DFT results

Task: estimate the r2SCAN+U result for triclinic FeMnLa2O6 (P-1).
Answer: average volume per atom 12 Å³/atom

Task: estimate the r2SCAN+rVV10 result for monoclinic MnO2H (P21).
Answer: average volume per atom 9 Å³/atom
As measured, MnO2H (Pnma) has a volume of 8.72 Å³/atom (diffraction).